First-principles data

formula; symmetry; case; experiment; theory; remark; volume [Å³/atom]
Lu1 N3 W1; P2₁/m, #11; -; -; PET-MAD-S 1.6 (machine-learned potential); -; 14.6
MoWB; Cmcm; -; -; PET-MAD-S 1.6 (machine-learned potential); -; 12.2
S1 Se1 Sn4 Te2; R3̄m, #166; at a pressure of 1.5 GPa; -; PET-OMat-S (machine-learned potential); -; 28.5
ordered Ge₀.₆₂₅Sn₀.₃₇₅; R3m, #160; -; -; r2SCAN+rVV10; -; 27.0
ordered CdSe₀.₅Te₀.₅; P3m1, #156; -; -; r²SCAN; doubtful: two programs disagree under PBEsol; 32.0
Cd2 P1 Sb3 Si2; C2, #5; -; -; MACE-MPA-0 (machine-learned potential); -; 28.4
Ag1 Sc1 Se1 Te1; R3̄m, #166; at a pressure of 0.5 GPa; -; MACE-MPA-0 (machine-learned potential); -; 25.1
Au2 Rh1 Zn4; I4/mmm, #139; -; -; OFR2; -; 15.8
Lu2 N3 Zr1; P3̄m1, #164; -; -; BLYP; -; 13.4
Al2 Ga1 P2 Sb1; Imm2, #44; -; -; PET-OMAD-S+D3(BJ) (machine-learned potential); -; 22.2
Ag1 Cu1 Ge1 Hg1 Se4; I4̄, #82; -; -; N12; -; 24.6
Al4 As2 N1 P1; P3m1, #156; -; -; GFN1-xTB (tight binding); -; 19.3
CeCuGe; P63/mmc; -0.8% biaxial strain in the (0001) plane; unstrained CeCuGe (P63/mmc): volume 20.97 Å³/atom (diffraction); PBEsol; -; 19.6
Sc6CuAuIn4; I4/mmm; -; -; SG4; -; 20.5
Cu2 Ge2 Sm1; I4/mmm, #139; -; -; HISS; not the ground state; 18.1
NiCuAl2; Fm-3m; -; -; HSE12s; -; 12.4
Fe1 Ti4; I4/m, #87; (001) in-plane biaxial strain of -0.8%; -; MACE-MPA-0 (machine-learned potential); -; 15.1
ordered In₀.₈Ga₀.₂As; Imm2, #44; -; -; OFR2; -; 26.9
Ba2 La1 Se6 Ta1; R3̄, #148; -; -; vdW-DF2; -; 33.3
Cs2SrMnI6; Fm-3m; -; -; r²SCAN; -; 45.7
Li3PO4; P-43m; -; Li3PO4 (Pnma): volume 9.83 Å³/atom (diffraction); HSE06; -; 15.3
As2 Hf1 Pt1 Sr1; I4̄m2, #119; -; -; vdW-DF-cx; -; 22.1
SiC (silicon carbide); Cmmm, #65; at a pressure of 9 GPa; SiC (R3m) at ambient pressure: volume 10.35 Å³/atom (diffraction); BEEF-vdW; -; 13.6
Ti4IrCu3; P4mm; -; -; HSE06; -; 14.5
Cs4 Sb2 Zn1; R3̄m, #166; -; -; HSE06; -; 54.1
Cs2KAc3Te6; C2/m; -; -; HSE06; -; 45.1
Mo1 Rh1; P4/mmm, #123; -; -; r²SCAN; -; 14.5
Co1 Rh1 Si4; I422, #97; -; -; r²SCAN; -; 13.0
NiCu5; P2/m; -; -; HSE06; -; 11.7
CaPt2SiGe; I4mm; -; -; optPBE-vdW; -; 18.8
Cu1 La1 Sb2; P4/nmm, #129; -; -; BLYP; -; 27.3
InMnGaF6; P312; +3% biaxial strain in the (0001) plane; -; r²SCAN; -; 16.7